At the PBEsol level, Ge substituting for Ga in Hf4AuGaN2 (P-6m2) (1 in 4) shows a substitution energy of -0.2 eV.
According to r2SCAN, a (100) slab of SnTe₅ (≈11 Å thick, Te → Se substitution at the outermost Te sites) has a calculated band gap of 0.0 eV.
At the PBEsol level, La₂S₃ (dilanthanum trisulfide) (Fddd) shows a volume of 31 Å³ per atom. In experiments on La2S3 (Pnma), the volume is 25.78 Å³/atom (diffraction).
According to r2SCAN, a Ta₄Nb₅(100) slab (I4/mmm) (slab thickness = 19.7 Å) has a surface energy of 2.6 J/m².
At the HSE06 level, Mg₂Mo₃O₈ (P6₃mc) (remark: doubtful: a label or description may not fit the structure that was computed) shows an energy of formation of -2.2 eV per atom.
According to r²SCAN+rVV10, Mg substituting for Ge in GeSb2Te4 (R3m) (25% Mg) has a lattice constant a of 4.230 Å, a lattice constant c of 42.74 Å, a mean distance from the doped site to its 3 nearest neighbours of 2.849 Å and a change in volume per atom of 0.007 %.
According to OFR2, a Pd-on-Pt substitution in CaLaPt₄ (F-43m) (1 in every 16 substituted) (remark: doubtful: it includes the strain energy of another functional's geometry) has a substitution energy of 0.4 eV.
At the r2SCAN level, In3AlSbP2As (Ima2) shows a density of 4.818 g/cm³, a mean distance to the nearest neighbour of 2.545 Å, a lattice constant a of 8.472 Å, a lattice constant b of 8.527 Å, a lattice constant c of 12.03 Å and a mean distance from P to its 4 nearest neighbours of 2.550 Å.
At the r²SCAN+rVV10 level, a Sb-on-Nb substitution in C15 NbCr₂ (Fd-3m) (1 in every 8 substituted) shows a density of states within about 0.4 eV of the Fermi level of 0.907 states/eV per atom.
According to HSEsol, a neutral vacant In site (next to 1 N and 3 P) in In₄Al₂N₃P₃ (Cm) (supercell of 36 atoms) has a density of states within about 0.4 eV of the Fermi level of 0.079 states/eV per atom.
According to TM, Mg₂Pb₅S₅Se₂ (Cm) has a calculated widest gap near the Fermi level of 0.230 eV and a calculated gap between filled and empty levels of 0.230 eV.
According to HSE06, a Nb-on-Ca substitution in Ca₂Al₂O₅ (C2A) (Ima2) (1 in every 8 substituted) (remark: doubtful: two programs disagree under PBEsol) has a largest spin moment on one atom of 1.667 μB.
At the PBEsol level, orthorhombic perovskite scandium orthoaluminate shows a calculated band gap of 4.7 eV.
According to LDA, a NaRhS₂(11-20) slab (P-3m1) (slab thickness = 9.0 Å) (remark: doubtful: it includes the strain energy of another functional's geometry) has a surface energy of 1.2 J/m².
According to PBEsol, the (110) surface of MgY2 (P4/mmm) (5.2 Å film) has a surface energy of 1.0 J/m².
According to r2SCAN, a Cd-on-In substitution (site 2 of 2) in ZrPt₁₂In₃ (P4/mmm) (1 in every 6 substituted) has a density of states within about 0.4 eV of the Fermi level of 0.595 states/eV per atom.
At the r²SCAN+D3(BJ) level, a Sc-on-Sn substitution in CdI2-type stannic selenide (1 in every 9 substituted) shows a lattice constant a of 3.846 Å, a lattice constant c of 6.022 Å, a mean distance from the doped site to its 6 nearest neighbours of 2.715 Å and a change in volume per atom of -2.231 %.
At the r2SCAN level, a neutral Cr-on-Ga antisite in CrGaAl2 (I4/mmm) (32-atom cell) shows a density of states within about 0.4 eV of the Fermi level of 0.334 states/eV per atom, a spin polarisation near the Fermi level of 10.22 %, a net spin moment of the cell of 3.394 μB and a largest spin moment on one atom of 3.284 μB.
At the r2SCAN level, a Ge-on-Si substitution (next to 4 Pt, 3 Si and 3 Ti) in TiPtSi₂ (Pmn2₁) (1 in every 16 substituted) shows a lattice constant a of 3.996 Å, a lattice constant b of 5.671 Å, a lattice constant c of 5.103 Å, a mean distance from the doped site to its 10 nearest neighbours of 2.667 Å and a change in volume per atom of 0.671 %.
At the PET-MAD-S 1.6 (machine-learned potential) level, MgAuZn₂ (I4/mmm) shows an energy of formation of -0.3 eV per atom.
At the HSE06 level, a (100) slab of CaPdAuGa₂ (approximately 8 Å thick, indexed in the unit cell of the ordered structure) (remark: doubtful) shows a density of states within about 0.2 eV of the Fermi level of 0.506 states/eV per atom.
According to r2SCAN, Ba₂SrCu₃As₃ (R32) has a density of 5.924 g/cm³, a mean distance to the nearest neighbour of 2.750 Å, a lattice constant a of 7.418 Å, a lattice constant c of 13.72 Å, a mean distance from Sr to its 12 nearest neighbours of 3.363 Å and a mean distance from Ba to its 12 nearest neighbours of 3.371 Å.
At the r2SCAN level, Ir₅Co (Pm) shows a calculated band gap of 0.0 eV.
According to PET-OMat-S (machine-learned potential), CaAu₂SiGe (Fmm2) has a volume of 20 Å³ per atom.
At the HSE06 level, CsClF₂ (Pnnm) shows a lattice constant a of 5.968 Å, a lattice constant b of 7.653 Å, a lattice constant c of 4.915 Å, a density of 3.052 g/cm³, a mean distance to the nearest neighbour of 2.154 Å and a shortest distance between two atoms of 1.843 Å.
According to r²SCAN+SOC, Au2Sn (I4/mmm) has a calculated band gap of 0.0 eV.
At the r2SCAN level, a Sr₄PbS₅(100) slab (I4/mmm) (slab thickness = 6.3 Å) shows a calculated band gap of 0.3 eV.
According to PBEsol, a La₂Ir₂Ni(100) slab (Immm) (slab thickness = 4.3 Å) has a density of states within about 0.2 eV of the Fermi level of 0.937 states/eV per atom.
According to PBEsol, Hf3Mo2Pd (Cmmm) (remark: without LO-TO splitting) has a top optical phonon of 181 cm⁻¹.
At the r2SCAN level, ZnSnPBi (Cc) shows an energy of formation of -0.1 eV per atom.
At the HSE06+D3(BJ) level, the neutral O interstitial in Ta₃S₂ (I4/mmm) (25-atom supercell, referenced to the pure elements) (remark: doubtful: it includes the strain energy of another functional's geometry) shows a defect formation energy of -1.6 eV.
At the PBEsol level, a Rb₂SiH₅F(100) slab (I4mm) (slab thickness = 8.6 Å) shows a surface energy of 0.2 J/m².